According to PBEsol, Co3Pd (C2/m, no. 12) (on the lattice of Co3Cu) has a total magnetic moment per atom of 1.3 Bohr magnetons per atom.
At the PW91 level, LuNbO4 (P-4m2) (at 8 GPa) (remark: doubtful) shows a CBM effective mass of 0.57 m₀.
At the PBE level, ZrGe (Fm-3m, no. 225) shows a V/N of 21 Å³ per atom.
According to GW (G₀W₀@PBE), ScAl3O6 (P-3m1, no. 164) (at 12 GPa) has a computed bandgap of 6.8 eV.
At the PBE level, KLiPb2Cl6 (P4/mmm, no. 123) shows a V/N of 36 Å³ per atom.
According to PBE0, ScZnInO4 (R3m, no. 160) has a computed minimum direct band gap of 4.230 eV.
At the PET-OMat-S (machine-learned potential) level, ZrTiN2 (P4/mmm, no. 123) shows a formation enthalpy of -1.7 eV per atom.
According to PBE, TaNbCN (Pmm2, no. 25) has a mean density of states in a window of roughly ±0.2 eV centred on EF of 0.554 states/eV per atom and a Fermi velocity averaged over the Fermi surface of 3.639 10⁵ m/s.
At the PBE+D2 level, Ga7N2P5 (R3m, no. 160) (remark: doubtful: it includes the strain energy of another functional's geometry) shows a formation enthalpy of -0.3 eV per atom.
At the PBEsol level, a freestanding sheet of CaZnBr4 shows a VBM depth below vacuum of 7.3 eV.
According to HSE06@PBE, a sheet of Sn3S4Se2 (remark: doubtful) has an electron affinity of 4.8 eV.
At the PET-MAD-S 1.6+D3(BJ) (machine-learned potential) level, TaO2H (P4_2/mmc, no. 131) (at 4.5 GPa) shows a V/N of 14 Å³ per atom.
According to MACE-MPA-0 (machine-learned potential), BiSbSe3 (R3m, no. 160) (at 2 GPa) has a V/N of 26 Å³ per atom.
According to PET-OMat-S+D3(BJ) (machine-learned potential), PbSiC2 (P6_3mc, no. 186) has a formation enthalpy of 0.8 eV per atom.
According to PBE, SnGa7 (R3, no. 146) has a mean density of states in a window of roughly ±0.2 eV centred on EF of 0.439 states/eV per atom.
According to PBE, Pt2Au2CdGe (P-6m2, no. 187) (at 1.5 GPa) has a mean density of states in a window of roughly ±0.2 eV centred on EF of 0.395 states/eV per atom.
According to PBEsol, Mg3SSe2 (I-4m2, no. 119) has a V/N of 25 Å³ per atom.
According to MACE-MPA-0 (machine-learned potential), NiSc (Pm-3m, no. 221) (-3% biaxial strain in the (001) plane) has a lowest optical phonon frequency at Γ (imaginary shown as negative) of 180.7 cm^-1.
At the PBEsol level, ScAlN2 (R-3m, no. 166) shows a formation enthalpy of -1.7 eV per atom.
In the lab, InP (F-43m) shows a volume of 25.03 Å³/atom (diffraction). According to r2SCAN, rock-salt InP (Fm-3m) has a V/N of 21 Å³ per atom.
According to PBEsol, SnGe2Si5 (P3m1, no. 156) (-1.6% biaxial strain in the (0001) plane) has a mean density of states in a window of roughly ±0.2 eV centred on EF of 0.141 states/eV per atom.
At the MACE-MPA-0 (machine-learned potential) level, In6PAs5 (Pm, no. 6) shows a formation enthalpy of -0.2 eV per atom.
At the PET-OMat-S (machine-learned potential) level, WS3 (P4/ncc, no. 130) (remark: doubtful: it relaxed to a cell whose proportions differ from the given one's by over 8%) shows a total-energy difference E − E_P6/mmm of -205.5 meV atom⁻¹.
According to PBEsol, CuGaI4 (I-4) (+0.75% biaxial strain in the (001) plane) has a strain perpendicular to the (001) plane of -0.652 %.
At the PBE+D3(BJ) level, TiPtS4 (P2/m, no. 10) (remark: doubtful: the gap is so narrow that the bands may be inverted) shows a mh* (harmonic average over directions) of 0.435 m₀.
At the SevenNet-l3i5 (machine-learned potential) level, VTaCSi (R3m, no. 160) shows a shear modulus (VRH average) of 63.13 GPa, a Hill-averaged Young's modulus of 170.5 GPa, an elastic constant C11 of 246.2 GPa, an elastic constant C12 of 117.5 GPa, an elastic constant C13 of 180.2 GPa and an elastic constant C33 of 338.4 GPa.
At the revPBE+D3(BJ) level, AlCl3 (C2/m, no. 12) (-1% biaxial strain in the (001) plane) shows a strain energy of 1.438 meV atom⁻¹ and a mean in-plane stress σ∥ (positive = tensile) of -1.099 GPa.
According to PBEsol, LiDyPd4 (F-43m, no. 216) (-0.75% biaxial strain in the (001) plane) has a V/N of 17 Å³ per atom.
Experimentally, TiO2 (anatase, I41/amd) has an electron mass of 1 m_e (smallest effective mass, slightly oxygen-deficient). At the PBEsol level, TiO2 (P4_2/nmc, no. 137) shows a CBM effective mass of 0.69 m₀.
At the PBEsol level, Ga6AlAs6Sb (Cm, no. 8) (at 1 GPa) shows a unit-cell edge length a of 13.42 Å, a b of 4.052 Å, a c of 12.14 Å, a crystallographic density Dx of 5.141 g/cc, a nearest-neighbor distance averaged over all atoms of 2.462 Å and a distance from aluminum to the closest atom in its first coordination shell of 2.440 Å.
When unstrained BaH2 (Pnma) is measured, the volume is 18.54 Å³/atom (diffraction). At the CHGNet 0.3.0+D3(BJ) (machine-learned potential) level, BaH2 (Pnma, no. 62) (-2.4% uniaxial strain along [100]) shows a V/N of 18 Å³ per atom.
According to PBEsol, MgZnO2 (Cm, no. 8) has a shortest Zn–X distance (X any atom) of 1.965 Å.